DFT results

[revM06] Mg2AgAlTe4 (I-42m, no. 121), Sb-for-Te substitution, 1-in-20 replacement (remark: doubtful): calculated widest gap near the Fermi level = 2.523 eV
[optPBE-vdW] Zr6CuGa2 (P31m), Sn substituting for Ga, 1 in 12: density of states within about 0.4 eV of the Fermi level = 1.151 states/eV per atom
[HSE06] KMg2Cd2As3 (R-3m), (11-20) surface, 8.8 Å film: mean distance to the nearest neighbour = 2.704 Å, distance between the film's outermost nuclei = 7.440 Å, shortest distance between two atoms = 2.543 Å
[PBEsol] Y2HfO5 (C2/c, no. 15), In-for-Hf substitution, 1-in-4 replacement: calculated widest gap near the Fermi level = 4.376 eV, calculated gap between filled and empty levels = 0.000 eV
[r2SCAN+D3(BJ)-ATM] Sc2AsTe (P6_3/mmc, no. 194), neutral interstitial As, 32 atoms per supercell, pure elements as reference: defect formation energy = 3.7 eV
[LDA] Ru5Co (P-3m1): density of states within about 0.4 eV of the Fermi level = 0.967 states/eV per atom, spin polarisation near the Fermi level = -2.23 %, largest spin moment on one atom = 0.895 μB
[PBEsol] InCrO3 (R-3): elastic constant C33 = 254.8 GPa, elastic constant C44 = 78.88 GPa, largest spin moment on one atom = 2.522 μB, Poisson's ratio (Hill average) = 0.324, longitudinal speed of sound in a polycrystal = 6.782 km/s, transverse speed of sound in a polycrystal = 3.463 km/s [lab value: InCrO3 (Pnma): ordered moment 2.5 μB (for Cr, at 1.5 K, by neutron diffraction, on a polycrystal)]
[PBEsol] NbPd3 (P6_3/mmc, no. 194): volume = 15 Å³ per atom [lab value: NbPd3 (I4/mmm): volume 15.01 Å³/atom (diffraction)]
[HSE06] L12 TaCo3 (Pm-3m, no. 221), Zr-for-Co substitution, 1-in-24 replacement: density of states within about 0.4 eV of the Fermi level = 0.344 states/eV per atom
[BLYP] Au5Al, thin (10-10)-oriented layer, ~13 Å thick ({11-20} of the parent hexagonal lattice), outermost Au replaced by Hg: calculated band gap = 0.0 eV
[PBEsol] (001)-oriented LaRhIn2 surface (Cmcm, no. 63), 4.0 Å thick film (remark: doubtful): density of states within about 0.2 eV of the Fermi level = 1.524 states/eV per atom
[r2SCAN+D4] (010)-oriented BaAg5Ga2 surface (Immm, no. 71), 7.5 Å thick film: work function = 3.5 eV